Calculated properties

Calculations on K1 S8 (space group I4/mmm) with DFT (r2SCAN) yield a lowest optical phonon at the zone centre (negative if imaginary) of -243.2 cm⁻¹.
Calculations on Mo1 Si2 V1 (space group Pmm2) (on the lattice of TiMoSi2) with DFT (PBEsol) yield an electron-phonon coupling constant λ of 0.493 and an electrons' mean free path at 300 K of 4.247 nm.
Calculations on Al1 Ge2 O6 Ta1 (space group Pmm2) with hybrid DFT (HSE06) yield a calculated smallest direct gap of 3.438 eV.
Calculations on H6 Pd1 Rb2 (space group Fm-3m) (+0.8% uniaxial strain along [110]) with DFT (LDA) yield a volume of 15.7 Å³ per atom.
With r²SCAN-L, we obtain for Co1 Mo1 Pt2 (space group Cmcm) a density of states within about 0.4 eV of the Fermi level of 1.039 states/eV per atom, a spin polarisation near the Fermi level of -9.55 % and a largest spin moment on one atom of 1.455 μB.
With r²SCAN+D3(BJ), we obtain for ordered CdBr1.25Cl0.75 (space group Pm) a density of 4.803 g/cm³, a mean distance to the nearest neighbour of 2.706 Å, a lattice constant a of 6.797 Å, a lattice constant b of 3.937 Å, a lattice constant c of 12.52 Å and a β of the conventional cell of 99.58 °.
Measurements on Si0.5Ge0.5 (diamond-type random alloy, Fd-3m) find a highest zone-centre phonon of 490 cm⁻¹ (film, 300 K, Raman scattering). Calculations on ordered Si0.5Ge0.5 (space group P3m1) (at 3 GPa) with GFN1-xTB (tight binding) (remark: without LO-TO splitting) yield a highest zone-center phonon frequency of 356 cm⁻¹.
In the lab, GaSb (F-43m) shows a band gap of 0.73 eV (298 K). Calculations on cubic GaSb with hybrid DFT (HSE06) yield a calculated smallest direct gap of 0.783 eV.
As measured, Mo1 O4 Zn1 (P2/c) has a highest zone-centre phonon of 878 cm⁻¹ (powder, FT-Raman). With DFT (r2SCAN), we obtain for Mo1 O4 Zn1 (space group P21/c) (remark: without LO-TO splitting) a highest zone-center phonon frequency of 1008 cm⁻¹.
Experimentally, Ti2N (I41/amd) has a volume of 12.58 Å³/atom (diffraction). With DFT (PBEsol), we obtain for delta′-Ti2N a volume of 12.3 Å³ per atom.
Calculations on Cd5 Pb1 S6 (space group R3) (on the lattice of PbCd5Se6) with M05-2X yield a calculated band gap of 3.65 eV.
With r²SCAN+D3(BJ), we obtain for ordered SnSSe0.5Te0.5 (space group P3m1) (-0.5% uniaxial strain along [1-100]) (remark: without LO-TO splitting) a highest zone-center phonon frequency of 317 cm⁻¹.
Calculations on RbScTe2 (space group R-3m) (-1% uniaxial strain along [1-100]) with DFT (r2SCAN) yield a lattice constant a of 4.303 Å, a lattice constant c of 25.39 Å, a density of 4.688 g/cm³, a mean distance to the nearest neighbour of 3.123 Å, a shortest distance from Te to its first shell of neighbours of 2.958 Å and a longest distance from Te to its first shell of neighbours of 2.971 Å.
With DFT (r2SCAN), we obtain for ordered Mg0.5Zn0.5Se0.5S0.5 (space group P1) (-2.4% biaxial strain in the (001) plane) an energy relative to the unstrained cell of 7.847 meV/atom and a mean in-plane stress, positive in tension of -2.341 GPa.
With DFT (r2SCAN), we obtain for β-Al2TiO5 (+0.75% biaxial strain in the (100) plane) a static dielectric constant of 15.8.
Calculations on Ca1 Ge1 O5 Zr1 (space group C2/c) with DFT (r2SCAN) yield a volume of 13.4 Å³ per atom.
With GW (G₀W₀@r²SCAN), we obtain for Bi1 Na3 S4 (space group I-42m) (on the lattice of Ag3BiS4) a calculated smallest direct gap of 3.272 eV.
Measurements on unstrained ZrC (Fm-3m) find a zone-centre TO phonon of 13 THz (zone-centre optical mode, TO and LO not distinguished). Calculations on rock-salt ZrC (space group Fm-3m) (-1.5% biaxial strain in the (110) plane) with DFT (LDA) (remark: without LO-TO splitting) yield a highest zone-center phonon frequency of 500 cm⁻¹.
Calculations on ordered In0.2Al0.8Sb (space group I-4) (on the lattice of GaAl4Sb5) with DFT (PBEsol) yield a calculated band gap of 1.10 eV.
Calculations on Al1 Pt1 Rh1 Ti1 (space group I-4m2) with DFT (PBEsol) yield an elastic constant C33 of 324.3 GPa, an elastic constant C44 of 85.71 GPa, a Poisson's ratio (Hill average) of 0.328, a longitudinal speed of sound in a polycrystal of 5.500 km/s, a transverse speed of sound in a polycrystal of 2.786 km/s and an elastic Debye temperature of 383.3 K.
Calculations on Hg3Cd2Se5 (space group R3m) with r²SCANh yield a calculated smallest direct gap of 0.277 eV.
Calculations on Ag1 F6 Sb1 (space group R-3) with DFT (r2SCAN) (remark: doubtful: it relaxed to a cell whose proportions differ from the given one's by over 8%) yield a static dielectric constant of 4.7.
With GW (G₀W₀@r²SCAN), we obtain for Al1 Nb1 O4 (space group P21212) a calculated smallest direct gap of 4.189 eV.
Calculations on L21 TiCo2Al with MACE-MPA-0 (machine-learned potential) yield a volume of 12.4 Å³ per atom.
With BEEF-vdW, we obtain for Cd3Sc3Sb3SeS2 (space group Cm) (remark: doubtful) a hole mass (harmonic mean over directions) of 1.368 m_e.
Calculations on monoclinic InVO4 (space group C2/m) with r²SCAN+D3(BJ) yield a lowest optical phonon at the zone centre (negative if imaginary) of 36.84 cm⁻¹, a mean electronic relative permittivity of 3.848 and a long-wavelength refractive index (mean over directions) of 1.962.
Calculations on Ca1 Mn1 Sn1 (space group P4/nmm) with DFT (LDA) (remark: not the ground state) yield a calculated band gap of 0.00 eV.
Calculations on Al1 As1 H1 Rb1 (space group P3m1) with MS2 yield a volume of 23.1 Å³ per atom.
Calculations on Ag1 Cu1 Ga2 (space group I4/mmm) with DFT (r2SCAN) yield a formation energy of 0.09 eV per atom.
With DFT (PBEsol), we obtain for Co1 Mn1 Sn1 Ti1 (space group F-43m) (+3% biaxial strain in the (001) plane, other dimensions held) a density of states within about 0.2 eV of the Fermi level of 0.344 states/eV per atom, a mean Fermi velocity of 1.495 10⁵ m/s, an energy relative to the unstrained cell of 32.33 meV/atom and a mean in-plane stress, positive in tension of 11.90 GPa.
Calculations on La2 S2 Te1 (space group P-3m1) with DFT (PBEsol) yield a lowest optical phonon at the zone centre (negative if imaginary) of 77.66 cm⁻¹, a mean lattice thermal conductivity at 300 K of 4.795 W/(m K), a lattice thermal conductivity across the c axis at 300 K of 4.535 W/(m K), a lattice thermal conductivity along the c axis at 300 K of 5.316 W/(m K) and a mean lattice thermal conductivity at 300 K with a single isotope of each element of 4.863 W/(m K).
With DFT (LDA), we obtain for Mg3 S1 Te2 (space group Cc) (-0.75% biaxial strain in the (001) plane) a volume of 28.2 Å³ per atom.